DFT results

SnS (tin sulfide) (#186), using the PbS cell parameters by LDA (remark: without LO-TO splitting) → highest phonon wavenumber at q = 0 (without LO–TO splitting) 245 cm⁻¹
Be (#194), +0.8% equibiaxial strain in (0001) by PBEsol (remark: without LO-TO splitting) → highest phonon wavenumber at q = 0 (without LO–TO splitting) 694 cm⁻¹
YInFe2O6 (R32) by SevenNet-0 (machine-learned potential) (remark: without LO-TO splitting) → highest phonon wavenumber at q = 0 (without LO–TO splitting) 576 cm⁻¹
B4P2AsSb (Pmm2), +2% uniaxial strain along [001], other dimensions held by GFN1-xTB (tight binding) (remark: without LO-TO splitting) → highest phonon wavenumber at q = 0 (without LO–TO splitting) 722 cm⁻¹
CuBiCl4 (copper bismuth chloride) (#12) by LDA (remark: without LO-TO splitting) → highest phonon wavenumber at q = 0 (without LO–TO splitting) 242 cm⁻¹
Fe-Co-Ni compound Fe2Co3Ni3 (#69) by PET-OMat-S (machine-learned potential) (remark: without LO-TO splitting) → highest phonon wavenumber at q = 0 (without LO–TO splitting) 301 cm⁻¹
ordered InP0.5Sb0.5 (#115) by MACE-MPA-0+D3(BJ) (machine-learned potential) (remark: without LO-TO splitting) → highest phonon wavenumber at q = 0 (without LO–TO splitting) 288 cm⁻¹
CuInSe2 (copper indium selenide) (#115), +2% uniaxial deformation along [001] by optB88-vdW (remark: without LO-TO splitting) → highest phonon wavenumber at q = 0 (without LO–TO splitting) 201 cm⁻¹ [lab value: unstrained CuInSe2 (I-42d): highest zone-centre phonon 212 cm⁻¹ (unpolarised far-infrared reflectivity)]
B2 AlRu (#221), +2% equibiaxial strain in (111) by PBE (remark: without LO-TO splitting) → highest phonon wavenumber at q = 0 (without LO–TO splitting) 322 cm⁻¹
Cd2SSe (P3m1) by PBE+D4 (remark: without LO-TO splitting) → highest phonon wavenumber at q = 0 (without LO–TO splitting) 262 cm⁻¹
zuktamrurite (FeP2), +1.5% equibiaxial strain in (001) by PBEsol (remark: without LO-TO splitting) → highest phonon wavenumber at q = 0 (without LO–TO splitting) 472 cm⁻¹
Li-Cu-Al compound LiCuAl2 (#225), using the LiPdAl2 cell parameters by LDA (remark: without LO-TO splitting) → highest phonon wavenumber at q = 0 (without LO–TO splitting) 430 cm⁻¹